DFT-PBEsol predicts that AgO3Y (space group No. 167) has a calculated energy gap of 0.00 eV.
DFT (LDA) gives FeGe2 (space group I4/mcm) a calculated energy gap of 0.00 eV. When it is measured, the band gap is 0 eV (metallic, no gap).